We ran PBEsol on tetragonal CdZn2STe2 [I-4m2] (uniaxial strain ε = -3% along [001]) and found that its theoretical smallest direct gap is 0.880 eV. We ran DD-r2SCANH on CaIn2Se4 [I422] and found that its theoretical smallest direct gap is 2.984 eV. When rhombohedral perovskite BiAlO3 is calculated with TASK, the theoretical smallest direct gap is 4.344 eV. We ran HSE06+D3(BJ) on Al2S3 [C2/m] (on the lattice of Ga2S3) and found that its theoretical smallest direct gap is 3.237 eV. When unstrained Al2S3 (P61) is measured, the band gap is 4.1 eV. When orthorhombic Ca5TeSe4 [Immm] is calculated with TPSSh, the theoretical smallest direct gap is 2.606 eV. We ran HSE06 on KTlS5 [Cm] (on the lattice of RbTlS5) and found that its theoretical smallest direct gap is 2.709 eV. We ran BEEF-vdW on rhombohedral Mg2Zn3S5 [R3m] and found that its theoretical smallest direct gap is 2.362 eV. When moganite (SiO2) is calculated with HSE12s, the theoretical smallest direct gap is 8.311 eV. Experiment gives SiO2 (P42/mnm) an optical gap of 8.75 eV (single crystal, 290 K, optical absorption threshold). When beta-Cu2HgI4 (uniaxial strain ε = +3% along [001]) is calculated with RS-DDH, the theoretical smallest direct gap is 2.006 eV. Measurements on Cu2HgI4 (I-42m) find a band gap of 1.96 eV (film, optical measurement). We ran r2SCAN0+SOC on rhombohedral MgHgZn2Se4 [R3m] (constrained to the MgHgZn2S4 lattice) and found that its theoretical smallest direct gap is 2.481 eV. We ran LDA on tetragonal CdZn3S4 [P-4m2] (constrained to the CdZn3Se4 lattice) and found that its theoretical smallest direct gap is 1.154 eV. Experiment gives Cd0.25Zn0.75S (alloy, P63mc) a band gap of 3.2 eV (film, optical absorption). When orthorhombic Mg3CdO4 [Pmmm] (uniaxial strain ε = +0.75% along [100]) is calculated with vdW-DF3-opt1, the theoretical smallest direct gap is 2.689 eV. We ran r2SCANh on tetragonal SrNaN [I4mm] and found that its theoretical smallest direct gap is 1.701 eV. We ran sX-LDA on Sr2Mn2OTe2F2 [I4/mmm] and found that its theoretical smallest direct gap is 2.771 eV and its largest spin moment on one atom is 4.663 μB. We ran HISS on triclinic AuSeH [P-1] and found that its theoretical smallest direct gap is 1.664 eV. We ran HSE06@PBE on K4CdAs2 [R-3m] (at 6 GPa) and found that its theoretical smallest direct gap is 1.854 eV. When orthorhombic RbCa3ZnPAs2 [Pmm2] is calculated with PBEsol+D3(BJ)+U, the theoretical smallest direct gap is 0.347 eV. When In2Al2PAs3 [P-4m2] (+2% biaxial strain in the (110) plane, other dimensions held) is calculated with r2SCAN+D4, the theoretical smallest direct gap is 1.130 eV. When cinnabar CdTe [P3121] is calculated with r2SCAN, the theoretical smallest direct gap is 0.702 eV. In the lab, CdTe (F-43m) shows a band gap of 1.56 eV (bulk). We ran PBEsol0 on trigonal AlGa2As2Sb [P3m1] and found that its theoretical smallest direct gap is 0.975 eV. We ran B1WC on hexagonal KAlO2 [P63/mmc] and found that its theoretical smallest direct gap is 6.175 eV. We ran HLE17 on trigonal TeAsBr [P3m1] and found that its theoretical smallest direct gap is 1.300 eV. We ran TASK on rhombohedral Ba3SnS4O [R3m] and found that its theoretical smallest direct gap is 3.660 eV. When trigonal SrGeSeO6 [P312] is calculated with PBEsol, the theoretical smallest direct gap is 2.978 eV. We ran HSEsol on tetragonal Mg5Se2Te3 [I-4m2] (uniaxial strain ε = -0.8% along [001]) and found that its theoretical smallest direct gap is 2.946 eV. We ran r2SCAN+D3(BJ)-ATM on tetragonal Fr2K2OCl2 [I4/mmm] and found that its theoretical smallest direct gap is 1.391 eV. We ran HSE06 on 6H-SiC [P63mc] and found that its theoretical smallest direct gap is 4.125 eV. Experimentally, SiC (cubic, F-43m) has a smallest direct gap of 6.0 eV (300 K). We ran TASK on BeGaAlSe4 [I-4] (-0.8% biaxial strain in the (001) plane) and found that its theoretical smallest direct gap is 3.218 eV. When rhombohedral MgCN2 [R-3m] (uniaxial strain ε = -0.8% along [11-20]) is calculated with HSE06, the theoretical smallest direct gap is 5.912 eV, the energy relative to the unstrained cell is 0.319 meV/atom and the uniaxial stress, positive in tension is -1.058 GPa. When orthorhombic Sc3In2YN6 [Amm2] is calculated with HSE06, the theoretical smallest direct gap is 1.651 eV. When orthorhombic Cs4AgI3 [Cmmm] is calculated with r2SCAN, the theoretical smallest direct gap is 2.471 eV. We ran HSE06 on BiScO3 [R3c] (on the lattice of BiGaO3) and found that its theoretical smallest direct gap is 4.122 eV.